{"compound": "yttrium orthotantalate (YTaO4)", "space_group": "Cmc2_1, orthorhombic", "system": "+1.5% strain applied along the [001] axis", "method": "r2SCAN", "unit cell dimension a [Å]": 3.841, "unit-cell parameter b [Å]": 15.06, "unit-cell parameter c [Å]": 5.495, "density [g cm⁻³]": 6.977, "average nearest-neighbor distance [Å]": 2.002, "shortest center-to-vertex distance in the Ta coordination polyhedron [Å]": 1.875, "experiment": "unstrained YTaO4 (phase not stated): density = 7.5 g/cm³ (Nb-activated phosphor)"}
{"compound": "CCl3F3Si", "space_group": "C2/m", "method": "r²SCAN+D3(BJ)", "unit cell dimension a [Å]": 11.70, "unit-cell parameter b [Å]": 9.243, "unit-cell parameter c [Å]": 6.139, "density [g cm⁻³]": 2.039, "average nearest-neighbor distance [Å]": 1.670, "lattice parameter β (conventional cell) [degrees]": 93.10, "experiment": "a = 11.644, b = 9.383, c = 6.227 Å (single crystal, single-crystal X-ray diffraction, on the paper's own axes)"}
{"compound": "hexagonal yttrium disilicide", "method": "r2SCAN", "unit cell dimension a [Å]": 4.079, "unit-cell parameter c [Å]": 3.982, "density [g cm⁻³]": 4.198, "average nearest-neighbor distance [Å]": 2.598, "shortest center-to-vertex distance in the Y coordination polyhedron [Å]": 3.084, "longest Y bond length in the first coordination shell [Å]": 3.084, "experiment": "a = 3.85, c = 4.14 Å (diffraction), density = 4.265 g/cm³ (hexagonal, X-ray)"}
{"compound": "Co4NiRh3", "space_group": "P4mm, tetragonal", "system": "-0.75% strain applied along the [110] axis", "method": "PBEsol", "unit cell dimension a [Å]": 2.585, "unit-cell parameter c [Å]": 13.94, "density [g cm⁻³]": 10.75, "average nearest-neighbor distance [Å]": 2.491, "shortest center-to-vertex distance in the Ni coordination polyhedron [Å]": 2.560, "longest Ni bond length in the first coordination shell [Å]": 2.585}
{"compound": "CaNi3O6Sr2", "space_group": "Fmmm, orthorhombic", "method": "PBE+U", "unit cell dimension a [Å]": 8.891, "unit-cell parameter b [Å]": 11.26, "unit-cell parameter c [Å]": 13.50}
{"compound": "TaHf7N4", "space_group": "P3m1", "system": "+1.6% biaxial strain in the (0001) plane", "method": "r2SCAN", "unit cell dimension a [Å]": 3.252, "unit-cell parameter c [Å]": 20.33, "density [g cm⁻³]": 13.25, "average nearest-neighbor distance [Å]": 2.259, "shortest center-to-vertex distance in the N coordination polyhedron [Å]": 2.225, "longest N bond length in the first coordination shell [Å]": 2.284}
{"compound": "Ni3Te4", "space_group": "R-3m, rhombohedral", "method": "r2SCAN", "unit cell dimension a [Å]": 3.761, "unit-cell parameter c [Å]": 35.34, "density [g cm⁻³]": 7.899, "average nearest-neighbor distance [Å]": 2.589, "shortest center-to-vertex distance in the Te coordination polyhedron [Å]": 2.535, "longest Te bond length in the first coordination shell [Å]": 2.688}
{"compound": "WZn2Zr5", "space_group": "I4/mmm, tetragonal", "system": "ε_biax = -2% in the (110) plane", "method": "r2SCAN", "unit cell dimension a [Å]": 4.919, "unit-cell parameter c [Å]": 12.86, "density [g cm⁻³]": 8.237, "average nearest-neighbor distance [Å]": 2.926, "shortest center-to-vertex distance in the Zn coordination polyhedron [Å]": 2.917, "longest Zn bond length in the first coordination shell [Å]": 3.573}
{"compound": "tetragonal barium titanium oxide", "space_group": "P4mm, tetragonal", "system": "-1.2% strain applied along the [110] axis", "method": "PBEsol", "unit cell dimension a [Å]": 3.938, "unit-cell parameter c [Å]": 4.065, "density [g cm⁻³]": 6.143, "average nearest-neighbor distance [Å]": 2.082, "shortest center-to-vertex distance in the Ti coordination polyhedron [Å]": 1.845, "mean lateral strain ε_lat [%]": 0.413, "experiment": "unstrained BaTiO3 (tetragonal, P4mm): a = 3.992, c = 4.036 Å (bulk), density = 6.016 g/cm³ (powder, X-ray density, XRD Rietveld)"}
{"compound": "La2YIn3S6", "space_group": "C2/m", "system": "+1.5% biaxial strain in the (010) plane", "method": "HSE06", "unit cell dimension a [Å]": 7.313, "unit-cell parameter b [Å]": 12.35, "unit-cell parameter c [Å]": 7.952, "density [g cm⁻³]": 4.388, "average nearest-neighbor distance [Å]": 2.903, "shortest center-to-vertex distance in the S coordination polyhedron [Å]": 2.759}
{"compound": "ScWMo4", "space_group": "C2/m", "system": "+1% uniaxial strain along [001]", "method": "r2SCAN", "unit cell dimension a [Å]": 10.17, "unit-cell parameter b [Å]": 3.170, "unit-cell parameter c [Å]": 6.446, "density [g cm⁻³]": 10.33, "average nearest-neighbor distance [Å]": 2.719, "shortest center-to-vertex distance in the W coordination polyhedron [Å]": 2.781}
{"compound": "TiZnAl", "space_group": "P63/mmc", "method": "r2SCAN", "unit cell dimension a [Å]": 4.251, "unit-cell parameter c [Å]": 5.867, "density [g cm⁻³]": 5.072, "average nearest-neighbor distance [Å]": 2.589, "shortest center-to-vertex distance in the Zn coordination polyhedron [Å]": 2.454, "longest Zn bond length in the first coordination shell [Å]": 2.454}
{"compound": "BaScIrO6", "space_group": "P312", "method": "r2SCAN", "unit cell dimension a [Å]": 5.358, "unit-cell parameter c [Å]": 5.675, "density [g cm⁻³]": 5.537, "average nearest-neighbor distance [Å]": 2.017}
{"compound": "Al2As2In3Sb3", "space_group": "Cm, monoclinic", "system": "pressure: 0.5 GPa", "method": "HSE06", "unit cell dimension a [Å]": 14.51, "unit-cell parameter b [Å]": 4.372, "unit-cell parameter c [Å]": 10.66, "density [g cm⁻³]": 5.150, "average nearest-neighbor distance [Å]": 2.580, "shortest center-to-vertex distance in the As coordination polyhedron [Å]": 2.458}
{"compound": "TiP2O6F2", "space_group": "P-3", "method": "r²SCAN+D3(BJ)", "unit cell dimension a [Å]": 5.082, "unit-cell parameter c [Å]": 6.251, "density [g cm⁻³]": 2.895, "average nearest-neighbor distance [Å]": 1.553}
{"compound": "Al2Nb3", "space_group": "P4/mbm, tetragonal", "system": "pressure: 5 GPa", "method": "r2SCAN", "unit cell dimension a [Å]": 6.930, "unit-cell parameter c [Å]": 3.454, "density [g cm⁻³]": 6.661, "average nearest-neighbor distance [Å]": 2.576, "shortest center-to-vertex distance in the Al coordination polyhedron [Å]": 2.461, "longest Al bond length in the first coordination shell [Å]": 2.737}
{"compound": "krypton (Kr)", "space_group": "Fm-3m, cubic", "system": "pressure: 6 GPa", "method": "HSE06+D3", "unit cell dimension a [Å]": 4.979, "density [g cm⁻³]": 4.510, "average nearest-neighbor distance [Å]": 3.521, "shortest center-to-vertex distance in the Kr coordination polyhedron [Å]": 3.521, "longest Kr bond length in the first coordination shell [Å]": 3.521, "volume strain ε_V [%]": -43.47, "experiment": "Kr (fcc, Fm-3m) at ambient pressure: a = 5.81 Å; Kr (solid, Fm-3m) at ambient pressure: density = 2.801 g/cm³ (solid at melting point)"}
{"compound": "CoGeHf2", "space_group": "P2_1/m, monoclinic", "method": "r2SCAN", "unit cell dimension a [Å]": 5.329, "unit-cell parameter b [Å]": 3.718, "unit-cell parameter c [Å]": 7.408, "density [g cm⁻³]": 11.78, "average nearest-neighbor distance [Å]": 2.535, "lattice parameter β (conventional cell) [degrees]": 110.2}
{"compound": "MgCd3Zn2S6", "space_group": "P3m1", "method": "HSE06", "unit cell dimension a [Å]": 4.025, "unit-cell parameter c [Å]": 19.82, "density [g cm⁻³]": 4.089, "average nearest-neighbor distance [Å]": 2.441, "shortest center-to-vertex distance in the Cd coordination polyhedron [Å]": 2.513, "longest Cd bond length in the first coordination shell [Å]": 2.548}
{"compound": "Ge9Sn", "space_group": "I-4, tetragonal", "system": "ε_biax = +1.6% in the (001) plane", "method": "r2SCAN", "unit cell dimension a [Å]": 9.257, "unit-cell parameter c [Å]": 5.700, "density [g cm⁻³]": 5.252, "average nearest-neighbor distance [Å]": 2.494, "shortest center-to-vertex distance in the Ge coordination polyhedron [Å]": 2.476, "longest Ge bond length in the first coordination shell [Å]": 2.640}
{"compound": "CrMn4Nb5", "space_group": "P4/mmm, tetragonal", "system": "ε_biax = -1.5% in the (001) plane", "method": "PBEsol", "unit cell dimension a [Å]": 2.989, "unit-cell parameter c [Å]": 15.34, "density [g cm⁻³]": 8.920, "average nearest-neighbor distance [Å]": 2.608, "shortest center-to-vertex distance in the Cr coordination polyhedron [Å]": 2.620, "longest Cr bond length in the first coordination shell [Å]": 2.620}
{"compound": "Al8CN4S2Si", "space_group": "Amm2, orthorhombic", "system": "-4.5% strain applied along the [100] axis", "method": "r2SCAN", "unit cell dimension a [Å]": 6.522, "unit-cell parameter b [Å]": 6.790, "unit-cell parameter c [Å]": 9.766, "density [g cm⁻³]": 2.888, "average nearest-neighbor distance [Å]": 1.996, "shortest center-to-vertex distance in the Si coordination polyhedron [Å]": 2.270}
{"compound": "GaAl6P6Sb", "space_group": "R3m", "method": "r2SCAN", "unit cell dimension a [Å]": 3.933, "unit-cell parameter c [Å]": 67.73, "density [g cm⁻³]": 2.961, "average nearest-neighbor distance [Å]": 2.384}
{"compound": "Cl4KTl", "space_group": "I4_1/a, tetragonal", "method": "HSE06", "unit cell dimension a [Å]": 7.021, "unit-cell parameter c [Å]": 15.70, "density [g cm⁻³]": 3.305, "average nearest-neighbor distance [Å]": 2.581, "shortest center-to-vertex distance in the Cl coordination polyhedron [Å]": 2.446, "longest Cl bond length in the first coordination shell [Å]": 2.446, "experiment": "a = 6.892, c = 15.327 Å (diffraction)"}
{"compound": "magnesium metavanadate (MgV2O6)", "space_group": "C2/m, monoclinic", "method": "r2SCAN", "unit cell dimension a [Å]": 9.740, "unit-cell parameter b [Å]": 3.449, "unit-cell parameter c [Å]": 7.011, "average nearest-neighbor distance [Å]": 1.737, "experiment": "a = 9.279, b = 3.502, c = 6.731 Å (powder, X-ray diffraction, on the paper's own axes)"}
{"compound": "AsCs2F6Rb", "space_group": "Fm-3m, cubic", "method": "PBEsol", "unit cell dimension a [Å]": 9.388, "density [g cm⁻³]": 4.336, "average nearest-neighbor distance [Å]": 2.369}
{"compound": "Co6Ge6Ti", "space_group": "P6/mmm, hexagonal", "method": "r2SCAN", "unit cell dimension a [Å]": 4.988, "unit-cell parameter c [Å]": 7.604, "density [g cm⁻³]": 8.487, "average nearest-neighbor distance [Å]": 2.417}
{"compound": "Mg2FeO4", "space_group": "Cmmm", "system": "spins parallel", "method": "PBEsol", "unit cell dimension a [Å]": 5.946, "unit-cell parameter b [Å]": 8.255, "unit-cell parameter c [Å]": 2.882, "density [g cm⁻³]": 3.955, "average nearest-neighbor distance [Å]": 1.945}
{"compound": "AtBa2NaO6", "space_group": "Fm-3m, cubic", "method": "HSE06", "unit cell dimension a [Å]": 8.495, "density [g cm⁻³]": 6.539, "average nearest-neighbor distance [Å]": 2.204, "shortest center-to-vertex distance in the O coordination polyhedron [Å]": 1.962, "longest O bond length in the first coordination shell [Å]": 1.962}
{"compound": "O4PW", "space_group": "Cmcm, orthorhombic", "system": "pressure: 15 GPa", "method": "r2SCAN", "remark": "doubtful: the cells may be in different spin or electronic states, so their differences needn't come from the stated change", "unit cell dimension a [Å]": 5.678, "unit-cell parameter b [Å]": 7.920, "unit-cell parameter c [Å]": 5.281, "density [g cm⁻³]": 7.798, "⟨d⟩ from the W site to its 6 NNs [Å]": 2.071}
{"compound": "Fe4Hf3Zr", "space_group": "P4/mmm, tetragonal", "method": "r2SCAN", "unit cell dimension a [Å]": 3.127, "unit-cell parameter c [Å]": 12.51, "density [g cm⁻³]": 11.54, "average nearest-neighbor distance [Å]": 2.703}
{"compound": "Ag2Ge2Sm", "space_group": "I4/mmm, tetragonal", "system": "ε_biax = -2% in the (001) plane", "method": "PBEsol", "unit cell dimension a [Å]": 4.198, "unit-cell parameter c [Å]": 11.02, "density [g cm⁻³]": 8.747, "average nearest-neighbor distance [Å]": 2.649, "shortest center-to-vertex distance in the Ag coordination polyhedron [Å]": 2.608, "longest Ag bond length in the first coordination shell [Å]": 2.608, "experiment": "unstrained Ag2Ge2Sm (I4/mmm): a = 4.231, c = 11.055 Å (single crystal, 295 K, single-crystal X-ray diffraction)"}